r2SCAN+rVV10 predicts that hexagonal niobium monoselenide (P63/mmc) (lattice fixed to that of NbS) has a density of states N(E) averaged over approximately EF ± 0.2 eV of 0.591 states/eV per atom and an average vF of 5.642 10⁵ m/s.
HSE06 gives monoclinic AgSnBi (Cm) a calculated bandgap energy of 0.00 eV.
WC predicts that Cu2NiSn (P4/mmm) (-3% uniaxial strain along [110]) (remark: doubtful) has an E_strain of 7.488 meV per atom.
LDA predicts that trigonal InB2N2P (P3m1) has a density of states N(E) averaged over approximately EF ± 0.4 eV of 0.049 states/eV per atom.
r2SCAN predicts that orthorhombic Sn2C3Si3 (Amm2) has a density of 4.877 g/cc, an average nearest-neighbor distance of 1.920 Å, an a-axis length of 2.831 Å, a unit-cell edge length b of 7.423 Å, a unit-cell edge length c of 11.59 Å and an avg. NN distance at the C site (4 neighbors) of 1.897 Å.
PBEsol predicts that PbZn4S3Se2 (I-4m2) has an average volume per atom of 22.9 Å³/atom.
LDA gives rhombohedral KLuTe2 (R-3m) (lattice fixed to that of KGdTe2) a calculated bandgap energy of 1.32 eV.
r2SCAN gives K6H4ClF (C2/m) an electron band mass of 0.55 m_e.
GLLB-SC gives orthorhombic KAg3ZrSe2S2 (Cmm2) (+3% equibiaxial strain in (001)) a harmonic mean of the directional hole effective masses of 0.973 m_e.
In experiments on CCl3F3Si (C2/m), the volume is 21.24 Å³/atom (diffraction). r2SCAN+D3(BJ) gives monoclinic CCl3F3Si (C2/m) an average volume per atom of 20.7 Å³/atom.
HSE06 gives cubic BaLa2O4 (Fd-3m) an average volume per atom of 20.4 Å³/atom.
HSE06 gives orthorhombic La2Ir3Pd4 (Fmmm) (remark: doubtful: it includes the strain energy of another functional's geometry) a ΔEf of -0.67 eV atom⁻¹.
r2SCAN+D3(BJ) predicts that cubic calcium indium oxide (Fd-3m) has an electron band mass of 0.31 m_e.
PBEsol gives double perovskite Cs2KTbCl6 a maximum local spin moment of 5.857 Bohr magnetons.
PBEsol gives tetragonal TaMo7 (P4/mmm) ([110] axis strained uniaxially by -0.8%) a calculated bandgap energy of 0.00 eV.
r2SCAN+rVV10 predicts that ZrTi2SnS8 (P3m1) has a harmonic mean of the directional hole effective masses of 1.020 m_e.
LDA gives tetragonal CrCo2PdN (P4/mmm) (remark: doubtful) a magnetocrystalline anisotropy energy (positive for an easy axis) of 0.055 meV per atom, a magnetocrystalline anisotropy constant K (K > 0 for an easy axis) of 0.855 MJ/m³ and a μ_orb of the most magnetic element of 0.036 Bohr magnetons.
WC gives monoclinic RbZn2Cl5 (C2) a calculated bandgap energy of 4.20 eV.
SCAN gives MgLaLuO4 (Aem2) (at 2 GPa) an electron band mass of 1.18 m_e.
PBEsol gives rhombohedral MgLa2TiO6 (R-3) a calculated minimum direct band gap of 3.318 eV.
PBEsol+D3 predicts that trigonal LaGaN2 (P3121) ([0001] axis strained uniaxially by -1.2%) has a calculated minimum direct band gap of 2.840 eV.
LDA predicts that S (P3221) (remark: doubtful: it relaxed to a cell whose proportions differ from the given one's by over 8%) has a harmonic mean of the directional hole effective masses of 1.358 m_e.
PBEsol gives tetragonal NaMg4PAs2 (P4/mmm) a softest optical mode frequency at q = 0 (negative if unstable) of -26.32 cm-1.
HSE06 predicts that hexagonal TiAuAl (P63/mmc) (+0.75% equibiaxial strain in (10-10)) has a density of states N(E) averaged over approximately EF ± 0.2 eV of 0.574 states/eV per atom, an E_strain of 1.288 meV per atom and an average in-plane stress (tensile positive) of 1.918 GPa.